- ilmenite-type ZnSnO3 (R-3), Cd substituting for Zn, 1 in 8: HSE06@PBE calculated widest band gap in the vicinity of the Fermi level 3.119 eV, calculated HOMO-LUMO energy gap ΔE$_{HL}$ 3.119 eV [experiment: undoped ZnSnO3 (R-3): band gap 3.7 eV (powder, optical absorption)]
- ScInAl2N4 (P2/m), neutral In-on-Al antisite (site 1 of 2), 32-atom cell: HSEsol calculated widest band gap in the vicinity of the Fermi level 2.874 eV, calculated HOMO-LUMO energy gap ΔE$_{HL}$ 2.874 eV
- As2Te3, sheet: HSE06@PBE calculated widest band gap in the vicinity of the Fermi level 1.950 eV, calculated HOMO-LUMO energy gap ΔE$_{HL}$ 1.950 eV
- Rb$_2$Pd$_3$Se$_4$ (Fddd, No. 70), Ni$_\text{Pd}$ (site 2 of 2), on 1 of 12 sublattice sites: B3LYP (remark: doubtful: the cell, or its vacuum, may be too small for this result) calculated widest band gap in the vicinity of the Fermi level 2.204 eV, calculated HOMO-LUMO energy gap ΔE$_{HL}$ 2.204 eV
- α-Al2O3 (R-3c), neutral O vacancy, 40-atom cell: HSE06@PBE calculated widest band gap in the vicinity of the Fermi level 4.997 eV, calculated HOMO-LUMO energy gap ΔE$_{HL}$ 4.997 eV [experiment: undoped Al2O3 (α, R-3c): band gap 8.7 eV (single crystal)]
- β-Ga2Se3 (Cc), neutral Se vacancy (site 3 of 3), 30-atom cell: HSE06 calculated widest band gap in the vicinity of the Fermi level 2.146 eV, calculated HOMO-LUMO energy gap ΔE$_{HL}$ 2.146 eV [experiment: undoped Ga2Se3 (β, Cc): band gap 2.04 eV (77 K, indirect, electroabsorption)]
- 2H-silicon, In$_\text{Si}$, on 1 of 36 sublattice sites: optB86b-vdW calculated widest band gap in the vicinity of the Fermi level 0.313 eV, calculated HOMO-LUMO energy gap ΔE$_{HL}$ 0.000 eV [experiment: undoped Si (4H, P63/mmc): optical gap 1.2 eV (single crystal)]
- ScInO$_3$ (R3c, No. 161), Sn$_\text{In}$, on 1 of 8 sublattice sites: LAK calculated widest band gap in the vicinity of the Fermi level 3.468 eV, calculated HOMO-LUMO energy gap ΔE$_{HL}$ 0.000 eV